Computed values

ZnInAsTe in R3m / HSEsol+SOC / theoretical E<sub>gap</sub>: 0.6 eV
BaSiTe3 in P-1, (100) surface, 5.6 Å film / DFT-HSE06 / theoretical E<sub>gap</sub>: 2.0 eV
ZnCa<sub>2</sub>N<sub>2</sub> in I4/mmm, tetragonal, (100) slab, slab thickness = 3.6 Å / HSE06@PBE / theoretical E<sub>gap</sub>: 1.3 eV [lab value: bulk ZnCa2N2 (crystalline ZnCa2N2, I4/mmm): band gap 1.6 eV (powder)]
cesium borohydride in F-43m, cubic / DFT (LDA) / theoretical E<sub>gap</sub>: 6.0 eV
CoMoGe, slab model of the (001) surface, thickness t ≈ 14 Å (ordered-cell indices) / HISS / theoretical E<sub>gap</sub>: 0.0 eV
RuMo<sub>2</sub>Ti<sub>2</sub> in I4/mmm, tetragonal, (110) slab, slab thickness = 6.5 Å / rMS-RPBEl / theoretical E<sub>gap</sub>: 0.0 eV
Ba<sub>2</sub>CdAsBi in Cmc2<sub>1</sub>, orthorhombic / HISS / theoretical E<sub>gap</sub>: 0.6 eV
BeCdSe2 in I-42d, (110) surface, 8.0 Å film / DFT-HSE06 / theoretical E<sub>gap</sub>: 3.2 eV